DFT results

Crystal, Space group, System, experiment, Functional, Remark, Result
monoclinic Nb3TaSc4O16, #5, -, -, GGA-PBEsol, -, volume 11.6 Å³/atom
monoclinic Zn2Cd2MgS5, #8, "(010)-oriented surface, 3.9 Å thick film", -, GGA-PBEsol, -, electron affinity 3.57 eV
In2AuPd2, -, "(100) thin film, slab thickness of about 11 Å, surface indexed in the ordered cell", -, GGA-PBEsol, -, density of states within about 0.2 eV of the Fermi level 0.371 states/eV per atom
tetragonal Sc4AsSe4, #87, "(001)-oriented surface, 8.1 Å thick film", -, r²SCAN, -, density of states within about 0.2 eV of the Fermi level 0.356 states/eV per atom
Sc2Pd5Au5, C2/m, -, -, HSE, -, density of states within about 0.4 eV of the Fermi level 0.249 states/eV per atom
trigonal W2MoV8Hf, #156, -, -, PET-OMat-S (machine-learned potential), -, elastic constant C44 60.62 GPa; highest zone-centre vibration of the computed cell 390.9 cm⁻¹; energy of mixing from HfV8W3 and HfV8Mo3 in the P3m1 structure 0.701 meV/atom; Poisson's ratio (Hill average) 0.348; longitudinal speed of sound in a polycrystal 5.346 km/s; transverse speed of sound in a polycrystal 2.578 km/s
triclinic Bi2BaF12, #2, "two-dimensional structure, 1 monolayer", -, HSE06+D3(BJ), -, computed smallest direct gap 5.248 eV
MgCd2SSe2, P3m1, -, -, LDA, doubtful: the gap is so narrow that the bands may be crossed or inverted, computed band gap 0.05 eV
monoclinic Cu2NiTi, #11, -, -, GGA-PBEsol, -, energy of formation -0.16 eV/atom
tetragonal AuRhHf4, #123, "Y dopant on a Hf site (13-fold site), 1 of 16 replaced", -, GGA-PBEsol, -, substitution energy 0.81 eV
orthorhombic VTi3N2, #74, -, -, vdW-DF-cx, doubtful: it includes the strain energy of another functional's geometry, energy of formation -1.52 eV/atom
cubic Ir3V, #221, "As dopant on an Ir site, As doping level: 8.33%", -, HSE, -, density of states within about 0.4 eV of the Fermi level 0.375 states/eV per atom; spin polarisation near the Fermi level 32.29 %; net spin moment of the cell 2.28 μB; largest spin moment on one atom 1.192 μB
rhombohedral Ni2Co2Fe3, #160, -, -, GGA-PBEsol, -, net moment 1.65 μB/atom
trigonal GaInSeTe, #156, "neutral Se-site vacancy (site 2 of 3), supercell size: 36 atoms", -, B1WC, -, computed widest gap near the Fermi level 1.009 eV; computed gap between filled and empty levels 1.009 eV
Mg3SnSe4, I-42m, "(100) surface, 12.3 Å film", -, r²SCAN+D3(BJ), -, surface energy 0.86 J/m2
cubic Rh26Zr, #225, -, -, HISS, -, density of states within about 0.4 eV of the Fermi level 0.815 states/eV per atom
monoclinic Al3In4As6Sb, #8, "Sn dopant on an In site (site 1 of 4), 1 of 12 replaced", -, r²SCAN, -, lattice constant a 7.355 Å; lattice constant b 4.248 Å; lattice constant c 24.43 Å; mean distance from the doped site to its 4 nearest neighbours 2.684 Å; change in volume per atom 0.817 %
rhombohedral LuNaSe2, #166, "(11-20)-oriented surface, 6.0 Å thick film", -, r²SCAN, -, electron affinity 2.84 eV
trigonal Sn2AuCo3, #164, "(10-10)-oriented surface, 7.5 Å thick film", -, r²SCAN+rVV10, -, density of states within about 0.2 eV of the Fermi level 0.453 states/eV per atom; spin polarisation near the Fermi level -19.80 %; largest spin moment on one atom 2.100 μB
TiCu5In2, P4/mmm, "neutral Cu-on-In antisite (14-fold site), 32-atom cell", -, r²SCAN, -, mean outward shift of the defect site's first shell of neighbours -0.097 Å; largest shift of a host atom 0.164 Å
tetragonal Zn3Fe4, #139, "(001)-oriented surface, 10.0 Å thick film", -, r²SCAN, doubtful, surface energy 1.16 J/m2
Hf4ZrS4Se6, -, "Sb substituting for Se (site 4 of 6) in a sheet, 8.33% Sb", -, TASK, doubtful, work function 5.61 eV
rhombohedral Al8Mn5, #160, -, "a = 12.63, c = 7.933 Å (powder diffraction)", GGA-PBEsol, -, lattice constant a 12.47 Å; lattice constant c 7.608 Å
tetragonal NbHfAlO6, #102, "(100)-oriented surface, 4.7 Å thick film", -, GGA-PBEsol, -, ionization energy 7.58 eV
orthorhombic Pd4Pt3Hf, #71, "(010)-oriented surface, 9.9 Å thick film", -, LDA, -, density of states within about 0.2 eV of the Fermi level 0.865 states/eV per atom
orthorhombic copper silver sulfide, #62, "(100)-oriented surface, 11.9 Å thick film", "bulk AgCuS (room-temperature orthorhombic (beta), Cmc21): band gap 0.9 eV (optical diffuse reflectance)", GGA-PBEsol, -, computed band gap 0.32 eV
tetragonal ZnPtRhHf, #119, "neutral Pt-site vacancy, supercell size: 32 atoms", -, r²SCAN+SOC, -, density of states within about 0.4 eV of the Fermi level 0.337 states/eV per atom
orthorhombic Al4FeY, #51, "Ti dopant on an Y site, 1 of 4 replaced", -, GGA-PBEsol, -, density of states within about 0.4 eV of the Fermi level 0.486 states/eV per atom
tetragonal AlTiZrSc, #129, "neutral Zr-site vacancy, supercell size: 32 atoms", -, HISS, -, density of states within about 0.4 eV of the Fermi level 0.757 states/eV per atom
tetragonal Pd2PtMn, #123, "Cr dopant on a Mn site, 1 of 8 replaced", -, r²SCAN+rVV10, doubtful: it includes the strain energy of another functional's geometry, substitution energy 0.97 eV
orthorhombic iridium monoboride, #63, "(100)-oriented surface, 4.0 Å thick film", -, r²SCAN, -, work function 5.16 eV
rhombohedral Ga4CoRu2Sc, #166, -, -, r²SCAN, -, density of states within about 0.4 eV of the Fermi level 0.380 states/eV per atom